Calculated properties

* Na3PO2S2 (P21/c), gap: G0W0: the Bethe-Salpeter equation (on r2SCAN's bands) lowest singlet exciton binding energy from the Bethe–Salpeter equation 1.354 eV, splitting between the lowest singlet and the first non-dark singlet 2 meV, ΔEST 548.9 meV
* Ac₂ZnO₄ (Cmce): r2SCAN ρ 9.24 g/cm^3, cohesion energy 5.86 eV/atom
* Hf₇O₁₀F₈ (P2/m): HSE06, of the electrons alone, at long wavelengths birefringence 0.260, refractive index 1.778
* Y₂Ti₂O₇ (P2₁): PBE0 computed direct band gap 5.59 eV, ρ 5.01 g/cm^3; vs measured: Y2Ti2O7 (pyrochlore, Fd-3m): density = 5.03 g/cm³ (directly measured density)
* rocksalt TiN: PBEsol average volume per atom 9.3 A^3/atom; vs measured: volume = 9.49 Å³/atom (diffraction)
* ZrP₂O₆F₂ (P-3m1): HSE06 computed direct band gap 6.00 eV
* HfSb₂O₆ (P3): HSE06 computed band gap Eg 2.90 eV
* ordered CuTe₀.₅Se₀.₅ (P4mm): r2SCAN average volume per atom 21.4 A^3/atom
* BaPb3Cl8 (Pm): r2SCAN+rVV10 average volume per atom 26.6 A^3/atom
* Sr₄Ga(CN₂)N₃ (P2₁/c): HSE06 computed band gap Eg 2.57 eV
* KTe (P-62m): HSE06 computed direct band gap 1.72 eV
* CaRh3B2 (P6/mmm): r2SCAN average volume per atom 13.0 A^3/atom; vs measured: volume = 12.98 Å³/atom (diffraction)
* NaSrPdH₃ (Imm2): r2SCAN ρ 4.14 g/cm^3, cohesion energy 2.70 eV/atom, density of states at the Fermi level 0.284 per eV per atom
* Sr₃As₈P₆ (P2₁/c): r2SCAN+rVV10 ρ 4.13 g/cm^3, E_hull (compound itself excluded from the hull) 53 meV/atom, cohesion energy 3.53 eV/atom
* MgIrH₄ (P4/mmm): r2SCAN (remark: the magnetic order is undecided) maximum magnetic moment on an individual atom 0.25 μB, Js 0.11 T, absolute DOS spin polarization at EF 58 %, E(lowest non-FM order) − E(FM) 1.6 meV per magnetic atom
* TaCo₂B₂ (P3₁): r2SCAN ρ 11.05 g/cm^3, cohesion energy 6.40 eV/atom, density of states at the Fermi level 0.41 per eV per atom
* FeInN2 (Pna21): r2SCAN electron effective mass m* 0.72 mₑ
* fluorite-type AuGa₂: anisotropic Eliashberg theory in r2SCAN Tc within anisotropic Migdal-Eliashberg theory at the r2SCAN level 1.2 K; vs measured: superconducting temperature = 1.14 K (fluorite, single crystal, ac susceptibility)
* Ni₃Pd₃Ge₂As (P-62m): r2SCAN resistivity ρ at 300 K 13.7 μΩ cm
* Cs₂Cd(SeO₃)₂ (R-3m): r2SCAN with independent particles and HSE06's gap high-frequency dielectric constant ε∞ in the independent-particle approximation 3.23, Abbe's number 40.4, variation of the optical absorption onset with polarisation 0.19 eV, photovoltaic efficiency limit for an absorber thickness of 500 nm 0.0 %, α at λ = 589 nm 0.00 per μm
* Li₃YF₆ (R3): r2SCAN formation energy per atom -3.61 eV/atom
* TiTa2S6 (P-31m): r2SCAN+rVV10, from the optical spectrum intraband plasma frequency 3.94 eV
* cubic perovskite PbHfO₃: HSE06 computed direct band gap 3.51 eV; vs measured: PbHfO3 (perovskite, Pbam): band gap = 3.4 eV (optical measurement)
* L-SbOF: HSE06 computed band gap Eg 4.54 eV